crystal; symmetry; system; theory; magnetic moment [μ_B/atom]; measured
MnPt3; P4/mmm; +2.4% biaxial strain in the (001) plane, other dimensions held; PBEsol; 0.00; MnPt3 (Pm-3m): net moment = 1.01 μB/atom (give or take 0.08, on a bulk sample)
Mn6Bi2P; P-62m; -; r2SCAN; 2.34; -